Simulation summary

r²SCAN run on Mg2(SeO3)(TeO3) (Pmn2_1) finished: average volume per atom = 11.9 Å³/atom
r2SCAN+U run on CoAuO2 (P6_3/mmc) finished: average volume per atom = 11.0 Å³/atom
r²SCAN run on BaAl2 (P4/nmm) finished: average volume per atom = 29.3 Å³/atom
r²SCAN run on SrAgP (P6_3/mmc) finished: average volume per atom = 23.3 Å³/atom [experiment: volume = 23.09 Å³/atom (diffraction)]
r²SCAN run on UPdGe (Pnma) finished: average volume per atom = 20.1 Å³/atom
r2SCAN+rVV10 run on VOF (P2_1/c) finished: average volume per atom = 10.8 Å³/atom
r2SCAN+rVV10 run on Ca3Y2Th2Te10 (P-3m1), spin polarization neglected finished: average volume per atom = 35.7 Å³/atom
r2SCAN+U run on LiFeO2 (C2/m) finished: average volume per atom = 9.1 Å³/atom
r2SCAN+rVV10 run on Tl2AgSbS4 (Cc) finished: average volume per atom = 27.0 Å³/atom
r2SCAN+rVV10 run on BaNiC2 (I-4m2) finished: average volume per atom = 20.6 Å³/atom
r²SCAN run on KGaGeAs2 (P6_3mc) finished: average volume per atom = 25.4 Å³/atom
r²SCAN run on Sr3Mn2O8 (R-3m) finished: average volume per atom = 13.7 Å³/atom
GGA-PBE run on Li14Al2Si3 (R3m) finished: average volume per atom = 15.2 Å³/atom
r2SCAN+D3 run on Mg(H5O2)F3·4H2O (P-1) finished: average volume per atom = 7.9 Å³/atom
GGA-PBE run on Cs4CdSb2 (P63/mmc) finished: average volume per atom = 58.6 Å³/atom
HSE run on TlHgO2Cl (C2/m) finished: average volume per atom = 18.5 Å³/atom